{"formula": "tantalum diarsenide (TaAs2)", "sg": "C2/m", "case": "(100) surface plane, film thickness 16.2 Å", "xc": "PET-OMAD-S (machine-learned potential)", "γ_surf [J/m²]": 1.6}
{"formula": "TaTiSr2O6", "sg": "P4/mmm", "case": "Bi_Sr, x_Bi = 12.5%", "xc": "SCAN", "density of states within about 0.4 eV of the Fermi energy [states/eV per atom]": 0.262}
{"formula": "Si7C", "sg": "R3", "xc": "LDA", "mixing energy relative to Si and C in the Ia-3 structure [meV per atom]": 54.71}
{"formula": "Zn2MgO3", "sg": "P21", "case": "neutral v_O (site 3 of 3), 24-atom simulation cell, with respect to the elemental phases", "xc": "PBEsol", "energy of formation [eV]": 3.9}
{"formula": "AlRu3YSi", "sg": "P-6m2", "case": "neutral Ru_Al, 36-atom simulation cell, with respect to the elemental phases", "xc": "r2SCAN", "energy of formation [eV]": 2.2}
{"formula": "TiHf2S6", "sg": "C2/m", "case": "freestanding sheet, 1-layer", "xc": "LDA", "E_vac − E_CBM [eV]": 5.8}
{"formula": "AlScSb2(11-20)", "sg": "R3m", "case": "film thickness 4.5 Å", "xc": "SCAN", "remark": "doubtful: the cells may differ in a second way, such as a distortion that only some of them made, so their differences needn't come from the stated change", "E_vac − E_CBM [eV]": 3.9}
{"formula": "ordered Sn0.375Si0.625", "sg": "Pm", "xc": "PBE", "formation energy [eV per atom]": 0.1}
{"formula": "tetragonal hafnium(IV) oxide(100)", "case": "film thickness 7.1 Å", "xc": "vdW-DF-cx", "remark": "doubtful: it includes the strain energy of another functional's geometry", "γ_surf [J/m²]": 1.5}
{"formula": "Pt2CoFe9", "sg": "P2/m", "case": "neutral v_Fe (site 6 of 6), 24-atom supercell", "xc": "r2SCAN", "remark": "doubtful: a label or description may not fit the structure that was computed", "mean radial shift ⟨Δr⟩ of the defect's first neighbours (negative if inward) [Å]": -0.024}
{"formula": "ordered Zr0.5Ti0.5O2", "sg": "C2/m", "xc": "WC", "remark": "doubtful: it includes the strain energy of another functional's geometry", "formation energy [eV per atom]": -3.3, "experiment": "ZrTiO4 (alloy, Pbcn): formation enthalpy -2024 kJ/mol (298 K, oxide-melt solution calorimetry)"}
{"formula": "PdHf2", "sg": "I4/mmm", "case": "Zr_Hf, x_Zr = 25%", "xc": "r2SCAN", "lattice constant a [Å]": 3.283, "unit-cell parameter c [Å]": 10.79, "average distance from the dopant site to its 14 nearest neighbors [Å]": 3.144, "change in cell volume per atom [%]": 1.118}
{"formula": "MoSeTe", "sg": "R3m", "case": "freestanding sheet, thickness of 3 layers", "xc": "r2SCAN+D3(BJ)", "cleavage energy Ecl [J/m²]": 0.5}
{"formula": "HfGeSi4N8", "sg": "I-4", "xc": "GFN1-xTB (tight binding)", "electron band mass [m₀]": 1.20}
{"formula": "alpha-quartz silicon(IV) oxide(0001)", "case": "film thickness 9.1 Å", "xc": "MACE-MPA-0 (machine-learned potential)", "γ_surf [J/m²]": 2.2, "experiment": "SiO2 (quartz, P3121): mean surface energy 0.78 J/m² (powder)"}
{"formula": "ordered CsAuBr1.5Cl1.5(110)", "sg": "Fmm2", "case": "film thickness 12.0 Å", "xc": "PBE", "γ_surf [J/m²]": 0.1}
{"formula": "ordered Hf0.5Zr0.5O2(010)", "sg": "P21/m", "case": "film thickness 5.4 Å", "xc": "LDA", "E_vac − E_CBM [eV]": 2.8}
{"formula": "wurtzite aluminum monophosphide(10-10)", "case": "film thickness 16.7 Å", "xc": "LAK", "E_vac − E_CBM [eV]": 3.7}
{"formula": "copper monoxide (CuO)", "sg": "P42/mmc", "case": "(101) surface plane, film thickness 5.1 Å", "xc": "PW91", "E_vac − EF [eV]": 5.8, "experiment": "CuO (C2/c): work function 5.34 eV (photoemission)"}
{"formula": "SnAg3", "case": "(100)-oriented film, roughly 7 Å in thickness, outermost Ag sites occupied by Cu", "xc": "PBEsol", "⟨dNN⟩ [Å]": 2.686, "separation of the outermost nuclei along the surface normal [Å]": 4.852, "distance from a substituent to the closest unsubstituted atom of the slab [Å]": 2.653}
{"formula": "Al2InBSb4(11-20)", "sg": "R3m", "case": "film thickness 8.4 Å", "xc": "SevenNet-0 (machine-learned potential)", "γ_surf [J/m²]": 0.2}
{"formula": "dhcp Al", "sg": "P63/mmc", "case": "neutral Al vacancy (site 2 of 2), 36-atom cell, from the pure elements", "xc": "PBEsol", "remark": "doubtful", "energy of formation [eV]": 0.8}
{"formula": "ordered CdAs0.5P1.5", "sg": "C2", "xc": "LDA", "cell volume per atom [A^3/atom]": 22}
{"formula": "ordered W0.5Mo0.5N", "sg": "P63/mmc", "case": "at a (0001) biaxial strain of +0.75%, indices referred to the ordered structure's axes", "xc": "PBE", "lattice constant a [Å]": 2.876, "unit-cell parameter c [Å]": 11.47}